Calculated properties

GGA-PBEsol gives Al1 N1 O4 [I4̄] a volume of 11 Å³/atom.
GGA-PBE predicts that Cd1 Pb1 S1 Se1 [R3m] has a volume of 30 Å³/atom.
GGA-PBEsol gives half-Heusler IrMnSb (+0.75% (111) biaxial strain) a volume of 18 Å³/atom.
PET-OMat-S (machine-learned potential) gives SrScSn2Si2 [Amm2] (-1% biaxial strain in the (001) plane) a volume of 24 Å³/atom.
PBE+U predicts that Ag1 Gd1 O4 Si1 [Pnma] has a volume of 14 Å³/atom.
MACE-MPA-0 (machine-learned potential) gives GaAlP2 [P-4m2] a volume of 21 Å³/atom.
GGA-PBE predicts that Hg2 S7 Se1 Zn6 [P3m1] (+2% (112̄0) biaxial strain) has a volume of 23 Å³/atom.
Measurements on unstrained LaOCl (P4/nmm) find a volume of 19.46 Å³/atom (diffraction). LAK predicts that matlockite-type LaOCl (+3% (100) biaxial strain) has a volume of 21 Å³/atom.
GFN1-xTB (tight binding) gives B8 N7 P1 [Pm] (-0.8% [010] uniaxial strain) a volume of 7 Å³/atom.
In the lab, CsO3Cl (R3m) shows a volume of 19.67 Å³/atom (298 K, diffraction). GGA-PBE predicts that CsO3Cl [R3m] has a volume of 22 Å³/atom.
PBE+D3(BJ) gives Hg2 Sb2 Te5 [P3̄m1] (+1% (0001) biaxial strain) a volume of 30 Å³/atom.
LAK gives C2 Hf2 N3 Ti3 [I4/mmm] a volume of 11 Å³/atom.
GGA-PBEsol predicts that W2MoSi6 [C2/m] (-1% biaxial strain in the (010) plane) has a volume of 13 Å³/atom.
EAM (force field) gives Ag1 Al3 Cu2 [Fmm2] (+0.8% (001) biaxial strain) a volume of 16 Å³/atom.
In the lab, Cu2 K1 Nb1 Se4 (Ama2) at ambient pressure shows a volume of 25.42 Å³/atom (diffraction). PET-OMat-S (machine-learned potential) predicts that Cu2 K1 Nb1 Se4 [Ama2] (at p = 1 GPa) has a volume of 26 Å³/atom.
MACE-MPA-0 (machine-learned potential) predicts that C3 Ge1 W4 [P4̄3m] has a volume of 15 Å³/atom.